Formula, Symmetry, Method, V/N [Å³ per atom], expt.
ilmenite-type CdTiO3, -, PET-OMat-S (machine-learned potential), 12.3, volume = 11.85 Å³/atom (diffraction)
Li3Zn2, No. 166, DFT-PBEsol, 14.6, -
TaRuCo2, No. 123, DFT-PBEsol, 12.5, -
BaPd2As2, No. 69, DFT-PBEsol, 20.6, -